crystal; space group; system; functional; remark; result; lab value
Na4HgP2; R-3m; -; evGW0@r2SCAN; -; theoretical minimum direct energy gap 2.204 eV; -
A7 antimony; -; -1.5% biaxial strain in the (10-10) plane; DFT-HSE06; without LO-TO splitting; top zone-centre optical mode 166 1/cm; unstrained Sb (R-3m): highest zone-centre phonon 155.8 cm⁻¹ (single crystal, 7 K, femtosecond pump-probe reflectivity)
V3HfC4; No. 25; -; r2SCAN+rVV10; -; near-Fermi-level density of states (DOS, window half-width ≈ 0.2 eV) 0.502 states/eV per atom; -
K2NaCl3; No. 139; -; DFT-r2SCAN; -; volume per atom 28 Å^3/atom; -
B1 gallium arsenide; -; -; DFT-HSE06; -; "near-Fermi-level density of states (DOS, window half-width ≈ 0.2 eV) 0.486 states/eV per atom; mean magnitude of the group velocity on the Fermi surface 9.847 10⁵ m/s"; -
Ru2N; No. 58; -; OFR2; -; volume per atom 11 Å^3/atom; -
Pb3SnS8; No. 89; -; DFT-PBEsol; -; "transverse wave speed c_T in a polycrystalline solid 2.000 km/s; Debye temperature (elastic) 235.8 K"; -
TaHf3O; No. 221; -; DFT-HSE06; -; compression modulus 172 GPa; -
ZnSc2; No. 63; -; DFT-HSE06; without LO-TO splitting; top zone-centre optical mode 270 1/cm; -
SnWS2Te2; No. 5; -; PET-OMat-S (machine-learned potential); -; ΔE_f -0.2 eV per atom; -
B2 rhodium aluminide; No. 221; -; DFT (LDA); -; volume per atom 13 Å^3/atom; -
NiRh2CoLa2; No. 12; -0.8% uniaxial strain along [010]; TM; -; near-Fermi-level density of states (DOS, window half-width ≈ 0.2 eV) 0.768 states/eV per atom; -
Cu2SnS3 (dicopper tin trisulfide); No. 9; +1% uniaxial strain along [001]; DFT-HSE06; -; theoretical VBM–CBM gap 0.5 eV; -
RbO; No. 64; -; DFT-r2SCAN; -; ΔE_f -1.1 eV per atom; Rb2O2 (Immm): formation enthalpy -472 kJ/mol (298 K)
Zn3CdMg2O6; No. 156; -0.8% biaxial strain in the (10-10) plane; MACE-MPA-0 (machine-learned potential); -; volume per atom 10 Å^3/atom; -
AlCaSr2; No. 99; -; vdW-DF-C09; -; theoretical VBM–CBM gap 0.0 eV; -
FeCaOS; No. 4; +2.4% biaxial strain in the (100) plane, other dimensions held; DFT-r2SCAN; -; net spin moment 0.0 μB per atom; -
WCuNi2; I-4m2; -; DFT-PBEsol; without LO-TO splitting; top zone-centre optical mode 264 1/cm; -
Pb4ZnS3Se2; R3m; -; MACE-MPA-0 (machine-learned potential); -; volume per atom 27 Å^3/atom; -
InGaAl2Sb2As2; Cm; -; r2SCAN+D3(BJ)-ATM; -; volume per atom 27 Å^3/atom; -
MgCdSeS; Pmm2; -; r2SCAN+D4; -; "average high-frequency dielectric constant 6.780; n_∞ (orientational average) 2.604"; -
InAlMgSe4; No. 74; -; DFT-r2SCAN; -; total (electronic + ionic) dielectric constant 12; -
BaLaO; P4/nmm; -; r2SCAN+D3(BJ)-ATM; -; volume per atom 40 Å^3/atom; -
HfSn2SiO6; No. 146; -2% biaxial strain in the (0001) plane; evGW0@r2SCAN; -; theoretical VBM–CBM gap 3.2 eV; -